Calculated properties

formula & space group & case & method & remark & result & experiment \\
\hline
MoSe2 & - & two-dimensional structure, on the lattice of MoS2 & PBE+SOC & - & electron affinity χ 3.77 eV & - \\
NiCu2Sn & #59 & on the lattice of AgCu2Sn & LDA & - & density of states within about 0.2 eV of the Fermi energy 0.521 states/eV per atom & - \\
Ta3NiSi4 & Pm & -4.5% biaxial strain in the (001) plane & GGA-PBEsol & - & lattice parameter a 4.676 Å; b-axis lattice constant 3.575 Å; cell length c 6.954 Å; crystallographic density D_x 10.40 g/cc; mean NN distance 2.345 Å; shortest Ni–X distance (X in the first shell) 2.156 Å & - \\
rock-salt HgSe & Fm-3m & - & r²SCAN & - & atomic volume 23.8 Å^3/atom & HgSe (F-43m): volume = 28.15 Å³/atom (diffraction) \\
MgZnSe2 & R3m & - & GGA-PBEsol & - & m_h* (harmonic average over directions) 0.331 m₀; G_H 19.78 GPa; Young's modulus (Voigt–Reuss–Hill average) 53.03 GPa; elastic stiffness coefficient c11 87.88 GPa; elastic stiffness coefficient c12 40.69 GPa & - \\
Ga5AlP6 & #8 & - & revPBE & - & heat of formation -0.46 eV atom⁻¹ & - \\
K2SeBr6 & #225 & at 2 GPa & MACE-MPA-0 (machine-learned potential) & without LO-TO splitting & maximum zone-center phonon frequency (no LO-TO splitting) 211 cm⁻¹ & - \\
AgCd & Fd-3m & - & GGA-PBE & - & lowest optical phonon frequency at Γ (imaginary shown as negative) 107.9 cm⁻¹ & - \\
ordered Ga0.875Al0.125As0.75Sb0.25 & #6 & - & MACE-MPA-0 (machine-learned potential) & - & lowest optical phonon frequency at Γ (imaginary shown as negative) 48.99 cm⁻¹ & - \\
fluorite-type CrO2 & Fm-3m & - & GGA-PBE & - & heat of formation -1.61 eV atom⁻¹ & CrO2 (TiO2 type): formation enthalpy = -598 kJ/mol \\
RbMnTe2 & #119 & +1% biaxial strain in the (100) plane & GGA-PBEsol & - & net magnetization 1.00 Bohr magnetons per atom & - \\
MnFe2PtNi12 & #166 & - & PET-OMat-S (machine-learned potential) & - & G_H 90.98 GPa; Young's modulus (Voigt–Reuss–Hill average) 234.1 GPa; elastic stiffness coefficient c11 332.8 GPa; elastic stiffness coefficient c12 122.2 GPa; elastic stiffness coefficient c13 96.79 GPa; elastic stiffness coefficient c33 347.6 GPa & - \\